Relaxed structures from a DFT study of Ni on Al's site in Y3Al5O12 (Ia-3d)

They can include metastable forms and reference structures, such as a clean host or a free molecule. Learned potentials proposed many of the starting structures, and made any amorphous part.

A periodic cell (Al19NiO48Y12, net moment 1 μB), relaxed in HSE06:
80
Lattice="6.0052 6.0052 -6.0052 6.0052 6.0052 6.0052 6.0052 -6.0052 -6.0052" pbc="T T T"
O 11.645 0.592 -10.259
Al 10.503 -0.015 -9.024
O 13.214 2.385 -8.655
O 9.381 1.207 -8.419
Al 12.012 2.995 -7.51
O 8.415 3.367 -7.213
O 7.798 -0.365 -6.61
O 6.638 -4.193 -6.372
O 11.415 1.787 -6.367
O 12.616 4.209 -6.374
Al 9.01 -1.504 -6.01
Al 6.007 0 -6.007
Y 9.014 1.497 -6.007
Al 9.045 4.495 -6.002
Y 15.001 4.514 -6.018
O 6.613 1.791 -5.64
O 10.22 -0.364 -5.411
O 13.782 6.376 -5.384
O 7.901 5.638 -5.328
O 8.412 -2.64 -4.798
O 14.405 2.632 -4.79
O 9.633 3.348 -4.795
Y 6.009 -2.995 -4.513
Al 6.012 2.997 -4.5
Y 12.012 3.001 -4.504
O 6.368 -0.605 -4.218
O 12.37 0.595 -4.195
O 11.64 5.4 -4.216
O 8.641 1.21 -3.607
O 15.372 4.789 -3.616
O 9.391 7.231 -3.591
O 4.797 2.396 -3.368
O 7.222 3.606 -3.373
O 13.221 8.41 -3.364
Al 3.004 -3.002 -3.004
Y 4.508 0 -3.001
Al 7.504 -0.002 -3.008
Y 10.493 0.01 -2.986
Al 3.004 3.003 -3.004
Al 9.009 3.003 -3.004
Y 7.525 5.996 -3.023
Al 10.514 6.007 -3
Y 13.511 6.006 -3.008
O 4.797 -2.405 -2.644
O 10.797 2.4 -2.635
O 13.222 3.61 -2.64
O 8.627 -1.226 -2.417
O 2.646 1.217 -2.392
O 9.377 4.795 -2.402
O 6.378 0.606 -1.793
O 5.649 5.411 -1.813
O 11.65 6.611 -1.79
Y 6.006 3.004 -1.505
Al 12.007 3.008 -1.509
Y 12.009 9.001 -1.496
O 8.385 2.658 -1.214
O 3.613 3.373 -1.219
O 9.607 8.646 -1.211
O 10.118 0.367 -0.681
O 4.237 -0.371 -0.625
O 7.798 6.37 -0.597
O 11.406 4.215 -0.369
Ni 0.001 0 -0.002
Al 6.007 0 -0.002
Y 3.018 1.492 0.009
Al 8.973 1.511 -0.007
Y 9.004 4.509 -0.002
Al 6.007 6.005 -0.002
Al 9.008 7.509 0.002
O 5.402 1.797 0.365
O 6.604 4.218 0.358
O 11.38 10.199 0.364
O 10.22 6.37 0.601
O 9.603 2.639 1.204
Al 6.006 3.01 1.501
O 8.637 4.798 2.41
O 4.805 3.621 2.647
Al 3.004 3.003 3.001
Al 7.515 6.021 3.015
O 6.374 5.413 4.25

A periodic cell (Al19NiO48Y12, charge -3), relaxed in DD-RSH-CAM with forces of up to 0.13 eV/Å left:
80
Lattice="6.0052 6.0052 -6.0052 6.0052 6.0052 6.0052 6.0052 -6.0052 -6.0052" pbc="T T T"
O 11.642 0.718 -10.048
Al 10.513 0.001 -8.964
O 13.216 2.427 -8.673
O 9.347 1.19 -8.393
Al 12 3.003 -7.55
O 8.553 3.351 -7.264
O 7.797 -0.403 -6.597
O 6.817 -3.958 -6.416
O 11.43 1.785 -6.417
O 12.555 4.208 -6.39
Y 14.96 4.514 -6.099
Al 9.021 -1.513 -6.014
Al 6.009 -0.001 -6.01
Al 12.004 -0.002 -6.001
Y 8.992 1.497 -5.998
Al 8.992 4.492 -5.981
O 6.659 1.722 -5.642
O 10.216 -0.354 -5.45
Ni 6.309 5.212 -5.534
O 13.735 6.379 -5.362
O 8.112 5.748 -5.163
O 8.487 -2.631 -4.785
O 14.387 2.641 -4.797
O 9.633 3.333 -4.799
Y 6.017 -3.114 -4.56
Al 6.042 2.997 -4.543
Y 11.998 2.99 -4.527
O 6.375 -0.572 -4.217
O 12.364 0.654 -4.25
O 11.599 5.422 -4.233
O 8.676 1.206 -3.583
O 15.378 4.813 -3.557
O 9.411 7.258 -3.544
O 13.244 8.422 -3.371
O 4.834 2.387 -3.338
O 7.228 3.5 -3.294
Al 3.033 -3.013 -3.025
Y 4.524 0.007 -3.013
Al 7.526 0.004 -3.021
Al 9.007 2.999 -2.989
Y 7.513 6.049 -3.003
Al 10.499 6.02 -2.999
Y 13.506 6.011 -3.027
Y 10.546 -0.012 -2.886
O 4.81 -2.413 -2.692
O 13.213 3.66 -2.712
O 10.817 2.463 -2.624
O 8.619 -1.238 -2.467
O 2.646 1.212 -2.484
O 9.376 4.8 -2.404
O 6.401 0.577 -1.788
O 5.649 5.371 -1.764
O 11.666 6.558 -1.8
Y 6.006 3.017 -1.496
Al 12.051 3.085 -1.522
Y 12.099 9.114 -1.438
O 9.468 8.612 -1.27
O 8.386 2.682 -1.181
O 3.603 3.383 -1.241
O 9.96 0.356 -0.779
O 4.213 -0.372 -0.66
O 7.803 6.355 -0.561
O 11.364 4.241 -0.366
Al 5.967 0.002 -0.004
Y 2.96 1.521 -0.035
Al 8.938 1.489 -0.018
Y 9.033 4.507 0.001
Al 9.006 7.534 -0.004
O 5.415 1.805 0.368
O 6.577 4.221 0.406
O 10.947 9.846 0.37
O 10.223 6.404 0.575
O 9.578 2.605 1.192
Al 5.995 3.005 1.538
O 8.701 4.808 2.333
O 4.791 3.59 2.66
Al 7.528 5.999 2.91
Al 3.018 2.997 2.991
Al 9.033 9.025 2.961
O 6.427 5.262 3.989

A periodic cell (Al19NiO48Y12, net moment 3 μB), relaxed in HSE06 with forces of up to 0.16 eV/Å left:
80
Lattice="6.0052 6.0052 -6.0052 6.0052 6.0052 6.0052 6.0052 -6.0052 -6.0052" pbc="T T T"
O 11.647 0.655 -10.158
Al 10.504 0 -8.986
O 13.229 2.409 -8.638
O 9.367 1.213 -8.393
Al 12.013 3.006 -7.506
O 8.409 3.368 -7.217
O 7.795 -0.367 -6.608
O 6.648 -4.163 -6.374
O 11.411 1.791 -6.376
O 12.618 4.215 -6.368
Al 9.008 -1.499 -6.005
Al 6.007 0.002 -6.005
Y 9.008 1.502 -6.007
Al 9.028 4.493 -6.008
Y 15.01 4.509 -6.01
O 6.619 1.788 -5.639
O 10.219 -0.363 -5.398
O 7.845 5.636 -5.363
O 13.797 6.375 -5.396
O 8.41 -2.633 -4.791
O 14.414 2.642 -4.796
O 9.623 3.36 -4.793
Y 6.01 -2.999 -4.502
Al 6.01 2.986 -4.492
Y 12.011 3 -4.506
O 6.372 -0.599 -4.212
O 12.38 0.614 -4.225
O 11.645 5.406 -4.215
O 8.645 1.214 -3.605
O 15.384 4.796 -3.604
O 9.377 7.22 -3.601
O 4.796 2.39 -3.357
O 7.218 3.606 -3.366
O 13.222 8.407 -3.366
Al 3.005 -3.001 -3.002
Y 4.503 0.003 -3
Al 7.51 0.003 -3.001
Y 10.514 -0.002 -3.009
Al 3.005 3.005 -3.002
Al 9.01 3.005 -3.002
Y 7.506 6.012 -2.995
Al 10.51 6.006 -3.003
Y 13.517 6.005 -3.005
O 4.798 -2.398 -2.638
O 10.802 2.403 -2.638
O 13.224 3.619 -2.648
O 8.643 -1.211 -2.403
O 2.636 1.213 -2.4
O 9.375 4.795 -2.399
O 6.375 0.603 -1.789
O 5.64 5.395 -1.78
O 11.648 6.608 -1.792
Y 6.008 3.009 -1.499
Al 12.01 3.023 -1.513
Y 12.009 9.009 -1.502
O 8.396 2.65 -1.211
O 3.605 3.368 -1.209
O 9.61 8.642 -1.213
O 4.223 -0.366 -0.608
O 10.174 0.373 -0.641
O 7.801 6.372 -0.606
O 11.401 4.221 -0.365
Ni 0.002 0.002 0.001
Al 6.007 0.002 0.001
Y 3.01 1.501 0.006
Al 8.991 1.516 0.004
Y 9.012 4.508 0.004
Al 6.007 6.007 0
Al 9.012 7.508 0
O 5.401 1.794 0.365
O 6.608 4.218 0.372
O 11.372 10.173 0.37
O 10.224 6.376 0.604
O 9.61 2.641 1.213
Al 6.007 3.004 1.502
O 8.653 4.795 2.389
O 4.79 3.6 2.634
Al 3.004 3.005 3.003
Al 7.516 6.009 2.982
O 6.372 5.355 4.155

A periodic cell (Al19NiO48Y12, net moment 1 μB), relaxed in HSE06:
80
Lattice="6.0052 6.0052 -6.0052 6.0052 6.0052 6.0052 6.0052 -6.0052 -6.0052" pbc="T T T"
O 11.646 0.692 -10.099
Al 10.501 0.009 -8.966
O 13.24 2.422 -8.623
O 9.352 1.215 -8.38
Al 12.014 3.011 -7.502
O 8.402 3.37 -7.222
O 7.794 -0.36 -6.603
O 6.607 -4.233 -6.372
O 11.405 1.794 -6.378
O 12.617 4.221 -6.365
Al 9.004 -1.499 -6.003
Al 6.007 0.002 -6.005
Y 9.007 1.503 -6.003
Al 9.005 4.498 -6.014
Y 15.016 4.507 -6.004
O 6.604 1.81 -5.645
O 10.218 -0.365 -5.397
O 7.788 5.641 -5.394
O 13.813 6.372 -5.406
O 8.395 -2.641 -4.799
O 14.421 2.646 -4.797
O 9.609 3.373 -4.796
Y 6 -3.016 -4.484
Al 6.02 3.013 -4.494
Y 12.014 3.004 -4.51
O 6.374 -0.594 -4.212
O 12.385 0.628 -4.239
O 11.65 5.407 -4.214
O 8.641 1.219 -3.611
O 15.38 4.802 -3.594
O 9.365 7.21 -3.607
O 4.799 2.409 -3.369
O 7.221 3.614 -3.356
O 13.224 8.405 -3.373
Al 3.005 -3.001 -3.002
Y 4.511 0.002 -3.008
Al 7.512 0.006 -3.001
Y 10.524 -0.011 -3.021
Al 3.005 3.005 -3.002
Al 9.01 3.005 -3.002
Y 7.495 6.02 -2.983
Al 10.508 6.003 -3.003
Y 13.508 6.008 -2.996
O 4.796 -2.396 -2.631
O 10.799 2.395 -2.648
O 13.22 3.6 -2.635
O 8.654 -1.201 -2.398
O 2.639 1.208 -2.41
O 9.378 4.79 -2.393
O 6.369 0.602 -1.79
O 5.635 5.381 -1.765
O 11.645 6.603 -1.792
Y 6.006 3.005 -1.494
Al 12 2.996 -1.51
Y 12.02 9.025 -1.52
O 8.41 2.636 -1.209
O 3.599 3.364 -1.207
O 9.625 8.65 -1.205
O 4.207 -0.362 -0.598
O 10.232 0.368 -0.611
O 7.802 6.374 -0.607
O 11.415 4.199 -0.359
Ni 0.002 0.002 0.001
Al 6.007 0.002 0.001
Y 3.004 1.503 0
Al 9.015 1.511 0.01
Y 9.012 4.506 -0.001
Al 6.007 6.007 0.001
Al 9.016 7.508 -0.002
O 5.402 1.789 0.361
O 6.614 4.215 0.374
O 11.413 10.242 0.367
O 10.225 6.369 0.599
O 9.618 2.639 1.217
Al 6.006 2.998 1.498
O 8.668 4.794 2.376
O 4.779 3.587 2.619
Al 3.005 3.005 3.003
Al 7.519 6 2.962
O 6.374 5.317 4.095

A periodic cell (Al19NiO48Y12, charge +1), relaxed in DD-RSH-CAM with forces of up to 0.12 eV/Å left:
80
Lattice="6.0052 6.0052 -6.0052 6.0052 6.0052 6.0052 6.0052 -6.0052 -6.0052" pbc="T T T"
O 11.661 0.553 -10.277
Al 10.501 -0.02 -9.029
O 13.215 2.405 -8.647
O 9.386 1.207 -8.442
Al 12.008 2.999 -7.502
O 8.403 3.357 -7.226
O 7.801 -0.347 -6.597
O 6.559 -4.269 -6.358
O 11.422 1.796 -6.356
O 12.604 4.213 -6.369
Al 9.005 -1.494 -6.01
Al 6.006 0 -6.007
Y 9.014 1.506 -6.01
Al 8.99 4.495 -6.028
Y 14.982 4.493 -6.01
O 6.576 1.812 -5.644
O 7.742 5.656 -5.454
O 10.218 -0.36 -5.415
O 13.823 6.369 -5.437
O 8.411 -2.64 -4.804
O 14.419 2.636 -4.801
O 9.577 3.381 -4.802
Y 6.008 -2.971 -4.493
Al 6.027 3.022 -4.497
Y 12.009 3.008 -4.504
O 6.368 -0.592 -4.215
O 12.375 0.571 -4.196
O 11.664 5.417 -4.212
O 8.641 1.207 -3.6
O 15.368 4.788 -3.61
O 9.371 7.209 -3.603
O 4.801 2.435 -3.382
O 7.224 3.609 -3.358
O 13.217 8.413 -3.372
Y 4.501 0.003 -3.01
Al 7.5 0.003 -3.001
Y 10.498 -0.001 -3.038
Al 3.004 3.003 -3.005
Al 9.009 3.003 -3.005
Y 7.52 6.008 -2.972
Al 10.517 6.003 -3.009
Y 13.517 6.005 -2.998
O 10.793 2.397 -2.651
O 4.8 -2.407 -2.637
O 13.217 3.571 -2.628
O 8.646 -1.203 -2.406
O 2.65 1.219 -2.399
O 9.376 4.8 -2.41
O 6.354 0.59 -1.797
O 5.643 5.435 -1.814
O 11.649 6.598 -1.795
Y 6.008 2.997 -1.507
Al 11.991 2.984 -1.513
Y 12.01 8.976 -1.516
O 8.441 2.626 -1.208
O 3.598 3.371 -1.208
O 9.607 8.646 -1.205
O 4.195 -0.363 -0.572
O 10.276 0.351 -0.555
O 7.799 6.367 -0.595
O 11.441 4.194 -0.366
Ni 0.001 0 -0.002
Al 6.006 0.001 -0.002
Y 3.037 1.514 -0.001
Al 9.028 1.511 0.019
Y 9.003 4.501 -0.001
Al 6.006 6.006 -0.002
Al 9.013 7.5 0
O 6.595 4.211 0.346
O 11.459 10.275 0.347
O 5.414 1.793 0.359
O 10.216 6.353 0.588
O 9.615 2.65 1.216
Al 6.009 3.007 1.492
O 8.632 4.8 2.432
O 4.803 3.601 2.638
Al 3.003 3.003 3
Al 9.009 3.003 3
Al 7.517 6.027 3.019
O 6.356 5.453 4.267

A periodic cell (Al19NiO48Y12, net moment 1 μB), relaxed in DD-RSH-CAM:
80
Lattice="6.0052 6.0052 -6.0052 6.0052 6.0052 6.0052 6.0052 -6.0052 -6.0052" pbc="T T T"
O 11.65 0.675 -10.101
Al 10.503 0.013 -8.965
O 13.24 2.44 -8.626
O 9.35 1.213 -8.392
Al 12.014 3.011 -7.503
O 8.42 3.372 -7.219
O 7.797 -0.361 -6.589
O 6.596 -4.229 -6.37
O 11.419 1.797 -6.376
O 12.601 4.217 -6.361
Al 9.003 -1.502 -6.001
Al 6.007 0.002 -6.005
Y 9.002 1.505 -6.004
Al 9.005 4.503 -6.013
Y 15.016 4.506 -6.003
O 6.591 1.812 -5.649
O 10.214 -0.362 -5.411
O 7.786 5.644 -5.415
O 13.815 6.367 -5.42
O 8.408 -2.645 -4.8
O 14.433 2.648 -4.8
O 9.594 3.373 -4.799
Y 6.001 -3.019 -4.486
Al 6.016 3.013 -4.499
Y 12.013 3.001 -4.507
O 6.372 -0.577 -4.211
O 12.383 0.613 -4.239
O 11.65 5.421 -4.213
O 8.645 1.216 -3.596
O 15.38 4.806 -3.577
O 9.362 7.206 -3.594
O 4.801 2.423 -3.367
O 7.217 3.6 -3.358
O 13.22 8.419 -3.37
Al 3.005 -3.001 -3.002
Y 4.511 0.003 -3.007
Al 7.512 0.006 -3.001
Y 10.522 -0.013 -3.027
Al 3.004 3.005 -3.002
Al 9.01 3.005 -3.002
Y 7.498 6.022 -2.977
Al 10.508 6.003 -3.003
Y 13.508 6.007 -2.997
O 4.799 -2.41 -2.635
O 10.803 2.409 -2.646
O 13.218 3.586 -2.637
O 8.657 -1.197 -2.411
O 2.639 1.203 -2.427
O 9.375 4.793 -2.408
O 6.369 0.588 -1.792
O 5.636 5.396 -1.766
O 11.648 6.586 -1.793
Y 6.007 3.008 -1.497
Al 12.004 2.997 -1.505
Y 12.018 9.028 -1.519
O 8.427 2.636 -1.205
O 3.586 3.361 -1.205
O 9.612 8.654 -1.204
O 4.205 -0.359 -0.584
O 10.234 0.364 -0.589
O 7.806 6.372 -0.593
O 11.428 4.198 -0.354
Ni 0.002 0.002 0.001
Al 6.007 0.002 0.001
Y 3.004 1.502 -0.001
Al 9.015 1.505 0.008
Y 9.017 4.504 0
Al 6.007 6.007 0.001
Al 9.017 7.511 -0.003
O 5.419 1.792 0.357
O 6.601 4.213 0.371
O 11.424 10.239 0.366
O 10.223 6.37 0.585
O 9.599 2.637 1.215
Al 6.005 2.998 1.498
O 8.67 4.796 2.388
O 4.78 3.57 2.621
Al 3.005 3.005 3.003
Al 7.517 5.996 2.961
O 6.37 5.335 4.098

A periodic cell (Al19NiO48Y12, net moment 3 μB), relaxed in DD-RSH-CAM with forces of up to 0.14 eV/Å left:
80
Lattice="6.0052 6.0052 -6.0052 6.0052 6.0052 6.0052 6.0052 -6.0052 -6.0052" pbc="T T T"
O 11.652 0.629 -10.172
Al 10.505 0.005 -8.988
O 13.228 2.422 -8.64
O 9.363 1.21 -8.407
Al 12.014 3.005 -7.507
O 8.427 3.373 -7.213
O 7.799 -0.369 -6.594
O 6.63 -4.169 -6.368
O 11.424 1.793 -6.374
O 12.601 4.212 -6.365
Al 9.008 -1.503 -6.003
Al 6.008 0.002 -6.005
Y 9.002 1.502 -6.006
Al 9.028 4.502 -6.003
Y 15.003 4.502 -6.012
O 6.604 1.79 -5.644
O 10.215 -0.36 -5.413
O 7.841 5.644 -5.382
O 13.798 6.37 -5.409
O 8.424 -2.638 -4.792
O 14.425 2.641 -4.796
O 9.607 3.36 -4.797
Y 6.014 -2.993 -4.499
Al 6.007 2.988 -4.501
Y 12.01 3 -4.505
O 6.371 -0.584 -4.212
O 12.375 0.597 -4.22
O 11.641 5.42 -4.214
O 8.647 1.212 -3.589
O 15.382 4.802 -3.588
O 9.375 7.219 -3.588
O 4.799 2.406 -3.359
O 7.213 3.591 -3.369
O 13.22 8.422 -3.365
Al 3.005 -3.001 -3.002
Y 4.512 0.004 -2.998
Al 7.51 0.002 -3.002
Y 10.502 -0.005 -3.013
Al 3.004 3.004 -3.002
Al 9.01 3.005 -3.002
Y 7.517 6.014 -2.991
Al 10.509 6.007 -3.002
Y 13.509 6.005 -3.007
O 4.799 -2.413 -2.639
O 10.806 2.418 -2.636
O 13.221 3.603 -2.645
O 8.645 -1.21 -2.416
O 2.638 1.207 -2.416
O 9.372 4.797 -2.415
O 6.378 0.59 -1.79
O 5.644 5.412 -1.784
O 11.649 6.593 -1.793
Y 6.01 3.009 -1.5
Al 12.013 3.021 -1.504
Y 12.005 9.002 -1.505
O 8.413 2.65 -1.206
O 3.594 3.368 -1.209
O 9.596 8.647 -1.212
O 4.221 -0.36 -0.595
O 10.179 0.365 -0.623
O 7.804 6.368 -0.592
O 11.416 4.22 -0.36
Ni 0.002 0.002 0.001
Al 6.007 0.002 0
Y 3.016 1.507 0.008
Al 8.992 1.507 -0.001
Y 9.018 4.508 0.002
Al 6.007 6.007 0
Al 9.011 7.511 -0.002
O 5.418 1.797 0.361
O 6.596 4.216 0.369
O 11.389 10.179 0.363
O 10.221 6.379 0.59
O 9.592 2.636 1.208
Al 6.006 3.005 1.502
O 8.657 4.799 2.404
O 4.791 3.586 2.636
Al 3.005 3.005 3.003
Al 7.514 6.005 2.984
O 6.367 5.381 4.168
